{"formula": "BaFe2Al9", "sg": "P6/mmm", "case": "neutral V_Fe center, 24-atom cell, from the pure elements", "xc": "DFT (r2SCAN)", "E_f [eV]": 1.14}
{"formula": "GaAs", "case": "(10-10) film, about 10 Å thick, with P for the outermost As", "xc": "DFT-PBE", "IP [eV]": 5.18}
{"formula": "BiSbS3", "sg": "C2/m", "xc": "r²SCAN+rVV10", "calculated band gap Eg [eV]": 0.72}
{"formula": "NbN", "sg": "I41md", "xc": "DFT-PBE", "remark": "doubtful: it includes the strain energy of another functional's geometry", "ΔEf [eV atom⁻¹]": -1.14, "experiment": "NbN (phase not stated): formation enthalpy = -56.2 kcal/mol (298 K)"}
{"formula": "SrZn5", "sg": "P6/mmm", "xc": "PET-OMAD-S (machine-learned potential)", "atomic volume [A^3/atom]": 17.8, "experiment": "SrZn5 (Pnma): volume = 19.59 Å³/atom (diffraction)"}
{"formula": "Heusler TiAlRu2", "sg": "Fm-3m", "xc": "DFT-PBE", "remark": "doubtful: the average over energy may be far from the value at the Fermi level itself, and can even change the other way", "D(E) averaged from about 0.4 eV below to about 0.4 eV above EF [states/eV per atom]": 0.728}
{"formula": "CoNiCu2", "sg": "Pmmm", "xc": "EAM (force field)", "GH [GPa]": 68.17, "modulus of elasticity (Hill average) [GPa]": 176.9, "polycrystalline Poisson's ratio ν (Hill average)": 0.298, "vL (polycrystal) [km/s]": 5.150, "aggregate shear-wave velocity VS [km/s]": 2.764, "θD^el [K]": 408.4}
{"formula": "Mg3Zn3S2Se4", "sg": "P-4m2", "case": "Fe_Zn center (next to 2 S and 2 Se), 16.7% Fe", "xc": "LAK", "total spin moment ms of the cell [Bohr magnetons]": 4, "maximum local spin moment [Bohr magnetons]": 3.448}
{"formula": "AgAuIn2O4 (11-20) surface", "sg": "P-6m2", "case": "6.6 Å film", "xc": "PBE+D3", "electron work function [eV]": 4.65}
{"formula": "GeSb2Se2Te2", "sg": "R-3m", "case": "Br substituting for Se, 1 in 8", "xc": "DFT-PBEsol", "D(E) averaged from about 0.4 eV below to about 0.4 eV above EF [states/eV per atom]": 0.376}
{"formula": "ordered Sn0.8Ge0.2Se0.2Te0.8", "sg": "Cm", "xc": "DFT-PBEsol", "calculated HOMO-LUMO gap [eV]": 0.164}
{"formula": "SrPd2Ge2", "sg": "I4/mmm", "case": "neutral Pd_Ge center, 25-atom cell, from the pure elements", "xc": "DFT-PBE", "E_f [eV]": 0.53}